crystal  space group  case  method  remark  result  measured
ordered RbCl0.8I0.2  P4/mmm  -  DFT (PBE)  -  arithmetic mean of the Voigt and Reuss shear moduli 4.85 GPa; Young's modulus (Voigt–Reuss–Hill average) 12.64 GPa; c11 17.91 GPa; c12 8.21 GPa; c13 3.64 GPa  -
AlGaInSb3  P3m1  -  DFT (PBEsol)  -  c44 20.12 GPa; Poisson's ratio ν_H in the Hill approximation 0.282; estimated Vickers hardness (empirical correlation) 3.715 GPa; polycrystalline P-wave velocity 3.958 km/s; isotropic aggregate V_S 2.180 km/s; Debye temperature derived from elastic moduli 230.7 K  -
rocksalt ZrS  Fm-3m  -  DFT (PBE)  without LO-TO splitting  ω_max(Γ) 237 cm^-1  -
ordered MoS1.25Se0.75  Pm  -  DFT (PBEsol)  doubtful: it includes the strain energy of another functional's geometry  formation energy -0.88 eV per atom  -
Hf2ZrBa3O9  P4/mmm  +1% (001) biaxial strain, out-of-plane dimension fixed  DFT (PBEsol)  -  minimum optical phonon frequency ω_min at the Γ point (imaginary modes negative) 62.46 cm^-1; average ε_∞ 4.790; n_∞ (orientational average) 2.189; optical birefringence (extraordinary minus ordinary) 0.001  -
Fe4Ni  Fmmm  -  DFT (PBE)  doubtful: it includes the strain energy of another functional's geometry  formation energy 0.03 eV per atom  -
SiO2  C2  -3% uniaxial strain along [010], other dimensions held  DFT (PBEsol)  -  average nearest-neighbor distance ⟨d_NN⟩ 1.617 Å; shortest bond length from O to its first coordination sphere 1.606 Å; longest O–X distance (X = first-shell neighbor) 1.637 Å  -
NiZnGeO4  Pnma  -  r2SCAN meta-GGA  -  net magnetic moment μ 0.00 Bohr magnetons per atom  -
ordered Zr1.5Ti1.5InC  P-4m2  -  DFT-LDA  -  formation energy -0.59 eV per atom  -
AlIn5As6  Immm  -  PET-OMat-S (machine-learned potential)  -  formation energy 0.09 eV per atom  -
inverse perovskite InLa3N  -  pressure: 1 GPa  DFT (PBE)  -  V/N 26.8 Å^3/atom  InLa3N (Pm-3m) at ambient pressure: volume 26.96 Å³/atom (diffraction)
ordered Al0.25In0.75P  P-43m  -  r2SCAN meta-GGA  -  minimum optical phonon frequency ω_min at the Γ point (imaginary modes negative) 70.11 cm^-1  -
Al10CoMo  R-3  +2.4% equibiaxial strain in (0001)  DFT-LDA  -  density of states N(E) averaged over approximately E_F ± 0.4 eV 0.470 states/eV per atom; energy relative to the unstrained structure 8.998 meV per atom; mean in-plane normal stress in the tension-positive convention 3.988 GPa  -
tetragonal TiPbO3  P4mm  -  DFT (PBEsol)  doubtful: it relaxed to a cell whose proportions differ from the given one's by over 8%  V/N 12.6 Å^3/atom  volume 12.68 Å³/atom (298 K, diffraction)
ordered Zr0.5Ti0.5Si0.5Ge0.5  Pm  pressure: 8 GPa  DFT (PBEsol)  -  unit-cell edge length a 2.880 Å; cell length b 3.735 Å; cell parameter along the c axis 5.837 Å; mass density 6.423 g/cm³; average nearest-neighbor distance ⟨d_NN⟩ 2.607 Å; shortest bond length from Ge to its first coordination sphere 2.614 Å  -
dyscrasite (Ag3Sb)  Pmm2  -  PET-OMat-S (machine-learned potential)  -  minimum optical phonon frequency ω_min at the Γ point (imaginary modes negative) 47.37 cm^-1  -
AgLaSb2  P4/nmm  -  DFT (PBEsol)  doubtful  density of states N(E) averaged over approximately E_F ± 0.2 eV 0.268 states/eV per atom  -
Cd3Se2Te  Imm2  -  DFT-LDA  -  formation energy -0.47 eV per atom  -
TiCuNi2  R3m  -  PET-OMat-S (machine-learned potential)  -  V/N 12.3 Å^3/atom  -
Al8Co3Ir5  Amm2  +1% equibiaxial strain in (100)  DFT-LDA  -  density of states N(E) averaged over approximately E_F ± 0.4 eV 0.309 states/eV per atom; energy relative to the unstrained structure 2.907 meV per atom; mean in-plane normal stress in the tension-positive convention 3.764 GPa  -
ordered Sc0.5Ga0.5N  R-3m  uniaxially strained by +3% along [11-20]  DFT-LDA  doubtful  m_e* 0.50 m₀  -
CrMnB4  Pmmm  on the lattice of NbMnB4  r2SCAN meta-GGA  -  density of states N(E) averaged over approximately E_F ± 0.4 eV 0.389 states/eV per atom; electron spin polarization in an energy window around E_F 5.01 %; largest atomic spin magnetic moment 3.037 Bohr magnetons  -
CdRb2Se2O6  R-3m  -  MACE-MPA-0 (machine-learned potential)  -  V/N 18.2 Å^3/atom  volume 17.07 Å³/atom (298 K, diffraction)
GaAl2  Immm  -  PET-MAD-S 1.6 (machine-learned potential)  -  V/N 16.2 Å^3/atom  -
ordered In0.5Ga1.5NAs  Pm  pressure: 8 GPa  DFT (PBE)  -  V/N 17.0 Å^3/atom  -
Ti2HfBa3O9  Amm2  -  DFT (PBEsol)  -  m_e* 0.81 m₀  -
Ru2CoNiSi8  R3m  at 4 GPa  DFT (PBE)  -  unit-cell edge length a 3.799 Å; cell parameter along the c axis 39.65 Å; mass density 5.474 g/cm³; average nearest-neighbor distance ⟨d_NN⟩ 2.348 Å; shortest bond length from Ru to its first coordination sphere 2.382 Å; longest Ru–X distance (X = first-shell neighbor) 2.490 Å  -
Al2InAs3  P3m1  -  DFT (PBE)  doubtful: it includes the strain energy of another functional's geometry  formation energy 0.10 eV per atom  -
GeTe  P6_3mc  -  r2SCAN meta-GGA  -  computed band gap 0.39 eV  GeTe (R3m): optical gap 0.8 eV (crystalline, approximate absorption edge, probably Burstein-shifted above the true gap)
HgS  P3_221  -  GLLB-SC  -  computed minimum direct energy gap 3.216 eV  band gap 2.0 eV (α (cinnabar, hexagonal))
rutile GeO2  -  uniaxial [001] strain of -3.6%, laterally clamped  rSCAN  -  energy relative to the unstrained structure 25.54 meV per atom; uniaxial normal stress (compression negative) -24.18 GPa  -
ordered CdSn0.5Si0.5O3  R3  -  AM05  doubtful  hole conductivity effective mass (directional harmonic mean) 2.342 m₀  -